compound & symmetry & system & expt. & functional & theoretical minimum direct band gap [eV] \\
\hline
NaInTe2 & I4/mcm & - & - & r²SCAN, corrected for spin-orbit coupling & 1.16 \\
wolframite-type MgWO4 & P2/c, monoclinic & on the r2SCAN structure & band gap 4.06 eV (wolframite, monoclinic) & TASK & 4.35 \\
CsCdInTe3 & C2/c & on the r2SCAN+rVV10 structure & band gap 1.78 eV (monoclinic) & LC-ωPBE & 6.52 \\
scheelite-type SrMoO4 & I41/a & - & - & optB88-vdW & 3.64 \\
monoclinic MoO2 & - & - & - & PBE0 & 1.29 \\
corundum-type Mg4Ta2O9 & P-3c1, trigonal & - & - & MS2 & 4.58 \\
NiSO4·H2O & C2/c, monoclinic & - & - & PBE+U & 4.03 \\
orthorhombic AgNbO3 & Pbcm, orthorhombic & on the r2SCAN structure & optical gap 2.8 eV (roughly, at an unstated temperature, by optical absorption, on a polycrystal) & DD-r²SCANH with spin-orbit coupling & 3.41 \\